Q: What does r2SCAN meta-GGA give for tetragonal BiInCs$_{2}$ (P4$_{1}$, no. 76)?
A: The cell volume per atom is 49 A^3/atom.

Q: What does r2SCAN+rVV10 give for orthorhombic molybdenum(III) chloride (Pmmn, no. 59)?
A: The cell volume per atom is 24 A^3/atom.
Experimentally, MoCl3 (C2/c) has a volume of 22.32 Å³/atom (diffraction).